{"formula": "half-Heusler TaFeSb", "xc": "HSE06", "computed smallest direct gap [eV]": 2.427}
{"formula": "thallium iodide (TlI)", "sg": "No. 63", "case": "free-standing 2D crystal, 3-layer", "xc": "r2SCAN", "computed smallest direct gap [eV]": 2.644, "measured": "bulk TlI (Cmcm): band gap 2.8 eV"}
{"formula": "ferroelectric LiTaO₃", "sg": "No. 161", "case": "(112̄0) surface, 10.3 Å slab", "xc": "HSE06", "computed smallest direct gap [eV]": 4.977, "measured": "bulk LiTaO3 (R3c): smallest direct gap 4.9 eV (298 K)"}
{"formula": "Sc5AlN6", "sg": "C2/m", "case": "(100) surface, 13.4 Å film", "xc": "LDA", "remark": "doubtful: the gap is so narrow that the bands may be crossed or inverted", "computed smallest direct gap [eV]": 0.049}
{"formula": "potassium iodide (KI)", "sg": "No. 225", "case": "(001) surface, 10.8 Å slab", "xc": "HSE06@PBE", "computed smallest direct gap [eV]": 4.808, "measured": "bulk KI (Fm-3m): band gap 6.34 eV"}
{"formula": "Cd₃Hg₃S₃TeSe₂", "sg": "No. 157", "case": "(101̄0) surface, 12.8 Å slab", "xc": "PBEsol", "computed smallest direct gap [eV]": 0.745}
{"formula": "In3Al3SbP2As3", "sg": "P31m", "case": "(10-10) surface, 12.4 Å film", "xc": "HSE06@PBE", "computed smallest direct gap [eV]": 1.857}
{"formula": "Co2SbAsSe2", "sg": "P21", "xc": "LDA", "computed smallest direct gap [eV]": 0.602}
{"formula": "WSeTe", "sg": "P-3m1", "xc": "LDA", "computed smallest direct gap [eV]": 1.171}
{"formula": "ordered Na₀.₅Li₀.₅AlO₂", "sg": "No. 12", "case": "(010) surface, 7.1 Å slab", "xc": "HSE06@PBE", "computed smallest direct gap [eV]": 4.768}
{"formula": "ordered Cd₀.₅Hg₀.₅S", "case": "thin film exposing the (112̄0) face, around 8 Å thick, {110} surface in the parent cubic setting, substitutional Te on the outermost S sites", "xc": "RPBE+D3", "computed smallest direct gap [eV]": 0.811}
{"formula": "scandium aluminum oxide (ScAlO₃)", "sg": "No. 161", "xc": "PBEsol", "computed smallest direct gap [eV]": 4.759}
{"formula": "Ge₂Sb₂Se₅", "sg": "No. 164", "xc": "LDA", "remark": "doubtful: the gap is so narrow that the bands may be crossed or inverted", "computed smallest direct gap [eV]": 0.037}
{"formula": "ordered GeS₀.₂Te₀.₈", "sg": "No. 8", "case": "(010) surface, 6.2 Å slab", "xc": "HSE06@PBE", "computed smallest direct gap [eV]": 1.078}
{"formula": "WSTe", "sg": "No. 160", "case": "free-standing 2D crystal, 1L nanosheet", "xc": "HSE06", "computed smallest direct gap [eV]": 2.254}
{"formula": "ordered Cd₀.₈Hg₀.₂Te", "sg": "No. 44", "case": "(100) surface, 9.2 Å slab", "xc": "PBEsol", "computed smallest direct gap [eV]": 1.208, "measured": "bulk Cd0.8Hg0.2Te (alloy, F-43m): band gap 1.05 eV (300 K, optical transmission)"}
{"formula": "corundum-type In2O3", "sg": "R-3c", "case": "(0001) surface, 4.8 Å film", "xc": "WC", "computed smallest direct gap [eV]": 1.263, "measured": "bulk In2O3 (cubic bixbyite, Ia-3): band gap 2.7 eV (single crystal, photoemission)"}
{"formula": "indium gallium sulfide (InGaS₃)", "sg": "No. 12", "xc": "HSE06", "computed smallest direct gap [eV]": 1.935, "measured": "InGaS3 (P61): band gap 2.73 eV (imaging spectroscopic ellipsometry)"}
{"formula": "HfSiC₂", "sg": "No. 160", "xc": "r2SCAN", "computed smallest direct gap [eV]": 1.595}
{"formula": "ordered AlAs₀.₅Sb₀.₅", "sg": "No. 160", "case": "(112̄0) surface, 18.7 Å slab", "xc": "revTPSS", "computed smallest direct gap [eV]": 1.072}
{"formula": "GaAl2Sb3", "sg": "Imm2", "xc": "r2SCAN", "computed smallest direct gap [eV]": 1.349}
{"formula": "CsRb3IrCuC4", "sg": "P3m1", "xc": "HSE06", "computed smallest direct gap [eV]": 1.324}
{"formula": "HfZrO4", "case": "(010) film, about 10 Å thick (on the ordered crystal's own axes)", "xc": "HSE06@PBE", "computed smallest direct gap [eV]": 5.299}
{"formula": "HfSSe", "sg": "No. 156", "case": "free-standing 2D crystal, 2-layer", "xc": "HSE06@PBE", "computed smallest direct gap [eV]": 2.525}